Simulation summary

According to HSE06@PBE, MgPbSSe (P3m1, no. 156) has a calculated bandgap energy of 0.54 eV.
At the SevenNet-l3i5+D3(BJ) (machine-learned potential) level, ScIn2GaO6 (R3) (+1% uniaxial strain along [1-100]) shows an atomic volume of 11.9 A^3/atom.
At the MACE-MPA-0 (machine-learned potential) level, GeSiO3 (Amm2, no. 38) shows an atomic volume of 12.6 A^3/atom.
Experimentally, CsGeI3 (R3m) has a band gap of 1.6 eV. According to GGA-PBEsol, rhombohedral perovskite CsGeI3 has a calculated lowest direct band-gap energy E_dir of 0.374 eV.
According to AM05, bct Sn (I4/mmm) (-3.6% uniaxial strain along [100], other dimensions held) (remark: doubtful) has a strain-induced change in total energy of 8.056 meV atom⁻¹.
At the GFN1-xTB (tight binding) level, AlB3N4 (Imm2, no. 44) (at 4 GPa) shows an atomic volume of 9.7 A^3/atom.
At the r²SCAN level, AlB2P2Sb (P3m1, no. 156) shows a conduction-band effective mass of 0.34 mₑ.
According to r²SCAN, CoTlAsO4 (C2/c, no. 15) has a largest local magnetic moment (spin contribution) of 2.650 μ_B.